DFT results

With DFT-r2SCAN, we obtain for half-Heusler NbRuSb (space group F-43m, #216) a lattice constant a of 6.162 Å, a density of 8.965 g/cm³ and a mean distance to the nearest neighbour of 2.668 Å. When NbRuSb (F-43m) is measured, a = 6.137 Å (experimental value quoted from Evers et al.).
With DFT-PBEsol, we obtain for 2H-SiC (space group P63mc) (+3% shear strain between [1-100] and [11-20]) (remark: without LO-TO splitting) a highest zone-center phonon frequency of 826 cm-1. In experiments on unstrained SiC (3-layer polytype, F-43m), the highest zone-centre phonon is 795 cm⁻¹ (Raman).
Calculations on K2Li2PtO4 (space group C2/m) with DFT-HSE06 yield a calculated smallest direct gap of 3.236 eV.
With AM05, we obtain for Ba1 Br1 Ca1 P1 (space group R3m, #160) a formation energy of -1.7 eV/atom.
Calculations on Cd2 Hg1 S1 Te3 Zn1 (space group Pmm2, #25) with Stillinger-Weber (force field) yield a volume of 30 Å³/atom.
Calculations on Be1 Ca2 N2 (space group I4/mmm, #139) (in the unit cell of Sr₂BeN₂) with DFT-HSE06 yield a calculated smallest direct gap of 1.748 eV.
With LAK, we obtain for Ba2SrMgO (space group P4/mmm) a formation energy of -1.1 eV/atom.
With DFT-r2SCAN, we obtain for alpha-quartz GeO₂ (-3% isotropic strain within the (0001) plane) (remark: without LO-TO splitting) a highest zone-center phonon frequency of 938 cm-1. In the lab, unstrained GeO2 (P3121) shows a highest zone-centre phonon of 960 cm⁻¹ (Raman).
Calculations on baddeleyite-type NbNO (+1% isotropic strain within the (010) plane) with DFT-PBEsol yield a lowest optical phonon at the zone centre (negative if imaginary) of 155.5 cm⁻¹, a mean electronic relative permittivity of 10.61 and a long-wavelength refractive index (mean over directions) of 3.258.
Calculations on HfPdCuGe2 (space group I-4m2) with HSE03 yield a density of states within about 0.2 eV of the Fermi level of 0.209 states/eV per atom.
With DFT-PBEsol, we obtain for Ag5 Sn1 (space group C2, #5) (-1% isotropic strain within the (100) plane) a density of states within about 0.2 eV of the Fermi level of 0.272 states/eV per atom, an energy relative to the unstrained cell of 1.292 meV/atom and a mean in-plane stress, positive in tension of -1.216 GPa.
Calculations on Cu1 Ge1 S4 Sc1 (space group I-4, #82) with DFT (LDA) yield a hole mass (harmonic mean over directions) of 2.248 m_e.